According to DFT (PBE), Mg2CuO3 (Immm) has a volume per atom of 9.7 Å3/atom.
At the HSEsol level, Zr2TiSe6 (P-3m1, no. 164) (remark: doubtful: the step to a band edge, which was taken from another method's bands, may not hold here) shows a computed direct band gap of 0.754 eV.
At the r2SCAN+rVV10 level, Cd2SeTe (Pmmn, no. 59) shows a volume per atom of 25.4 Å3/atom.
At the DFT (PBE) level, Zr3C2 (P63/mmc, no. 194) shows a theoretical density of 6.214 g cm⁻³, a ⟨d_NN⟩ of 2.275 Å, a unit-cell parameter a of 3.327 Å, a lattice parameter c of 16.60 Å and an average first-shell bond length around the Zr site of 2.316 Å.
According to HSE06@PBE, LaAgO2 (R-3m, no. 166) has a computed direct band gap of 4.549 eV.
At the DFT (PBEsol) level, BaSr2Ti3O9 (P-3m1, no. 164) (+1% (11-20) biaxial strain) shows a unit-cell parameter a of 5.576 Å, a lattice parameter c of 6.850 Å, a theoretical density of 5.447 g cm⁻³, a ⟨d_NN⟩ of 2.123 Å, a shortest bond length from Sr to its first coordination sphere of 2.747 Å and a largest Sr–ligand distance in the first coordination shell of 2.812 Å.
According to DFT (PBE), BeCd3O4 (Cm, no. 8) has a theoretical density of 6.061 g cm⁻³, a ⟨d_NN⟩ of 1.932 Å, a unit-cell parameter a of 12.42 Å, a b lattice parameter of 3.412 Å, a lattice parameter c of 5.916 Å and a β (conventional cell) of 116.3 degrees.
According to DFT (PBE), WMoO6 (P21/m, no. 11) (-1.5% axial strain in the [001] direction) has a volume per atom of 14.3 Å3/atom.
According to r2SCAN meta-GGA, InAl2GaP3Sb (P1, no. 1) (lattice fixed to that of InAl2GaAs3Sb) has a computed electronic band gap of 0.76 eV.
According to DFT (PBEsol), NaLaZr2O6 (P4/mmm, no. 123) has a bulk elastic modulus of 168 GPa.
In the lab, CsCl (Fm-3m) shows a volume of 43.24 Å³/atom (diffraction). According to LAK, rock-salt cesium chloride has a volume per atom of 42.2 Å3/atom.
According to SCAN, AlGaO3 (Cm, no. 8) has an electron effective mass of 0.42 m_e.
At the DFT-LDA level, CuSn3 (C2/m, no. 12) (P = 2 GPa) shows a volume per atom of 21.7 Å3/atom.
At the DFT-LDA level, KNCO (R3m, no. 160) shows an electron effective mass of 0.67 m_e.
At the PET-OMat-S (machine-learned potential) level, W2MoSi6 (C222, no. 21) (-1.2% (100) biaxial strain) shows a volume per atom of 13.4 Å3/atom.
At the PET-OMAD-S (machine-learned potential) level, Ru2CuAl6 (C2/m, no. 12) shows a min. optical phonon freq. at Γ (imag. as negative) of 81.54 cm-1.
According to RPBE, K4ZnP2 (C2221, no. 20) (+4.5% equibiaxial strain in (001), other strain components zero) has an electron effective mass of 0.26 m_e.
According to DFT (PBE), Ge3Si3N8 (Cc, no. 9) (+1% (010) biaxial strain) has a largest Ge–ligand distance in the first coordination shell of 1.892 Å and an out-of-plane strain ε_⊥ for the (010) orientation of -0.686 %.
According to optB88-vdW, B2 IrAl (P = 4 GPa) has a computed electronic band gap of 0.00 eV.
According to PBE+U, Li4Cu2Mn3F18 (C2, no. 5) has a largest on-site spin moment of 3.830 μB.
According to PET-OMat-S (machine-learned potential), NiFe2Co (P-6m2, no. 187) has a VRH shear modulus G of 44.83 GPa, a VRH Young's modulus of 120.7 GPa, a single-crystal elastic constant C11 of 207.1 GPa, a single-crystal elastic constant C12 of 140.1 GPa, a single-crystal elastic constant C13 of 61.16 GPa and a single-crystal elastic constant C33 of 241.2 GPa.
According to r2SCAN meta-GGA, MoN (P63/mmc) (+2% biaxial strain in the (0001) plane) has a density of states N(E) averaged over approximately E_F ± 0.2 eV of 0.386 states/eV per atom, an elastic strain energy of 17.00 meV/atom and a mean in-plane stress σ_∥ (positive = tensile) of 13.07 GPa.
According to DFT-LDA, ZrSi5N8 (I-4) (-1.5% biaxial strain in the (001) plane) (remark: doubtful) has a hole eff. mass (directional harmonic avg.) of 2.314 m_e.
At the DFT (PBEsol) level, Al2PSb (R3m) (+1.6% biaxial strain in the (0001) plane) shows a unit-cell parameter a of 4.172 Å, a lattice parameter c of 20.07 Å, a theoretical density of 3.403 g cm⁻³, a ⟨d_NN⟩ of 2.463 Å, a shortest bond length from P to its first coordination sphere of 2.373 Å and a largest P–ligand distance in the first coordination shell of 2.495 Å.
In the lab, Na3SbS4 (P-421c) shows a volume of 23.39 Å³/atom (diffraction). According to DFT (PBEsol), Na3SbS4 (I-43m) has a volume per atom of 22.4 Å3/atom.
In the lab, unstrained NbSb2 (C2/m) shows a volume of 22.25 Å³/atom (130 K, diffraction). According to MACE-MPA-0 (machine-learned potential), niobium diantimonide (C2/m, no. 12) (-1.6% (010) biaxial strain) has a volume per atom of 22.4 Å3/atom.
According to DFT (PBE), BaCaZr2O6 (Imm2) (-2.25% uniaxial strain along [100], other dimensions held) has a uniaxial stress (tension positive) of -6.151 GPa.
At the DFT (PBEsol) level, RhCu (R-3m, no. 166) shows a computed electronic band gap of 0.00 eV.
At the DFT (PBEsol) level, Mg2TiGeO6 (R3) shows a unit-cell parameter a of 5.017 Å, a lattice parameter c of 13.76 Å, a theoretical density of 4.403 g cm⁻³ and a ⟨d_NN⟩ of 1.903 Å.
At the DFT-LDA level, V3As2Se3 (P-62m) (+3% shear strain between [0001] and [1-100]) (remark: not the ground state) shows a density of states N(E) averaged over approximately E_F ± 0.2 eV of 0.827 states/eV per atom, a spin polarization ratio near the Fermi energy of 41.42 % and a largest on-site spin moment of 1.197 μB.
At the DFT (PBE) level, HfVSe4 (P-3m1) (+2% biaxial strain in the (0001) plane) shows a density of states N(E) averaged over approximately E_F ± 0.4 eV of 0.466 states/eV per atom, a spin polarization ratio near the Fermi energy of 70.15 % and a largest on-site spin moment of 1.644 μB.
According to DFT-LDA, Cu2SBr2 (Pmmm, no. 47) (remark: without LO-TO splitting) has a top zone-centre optical mode of 356 cm-1.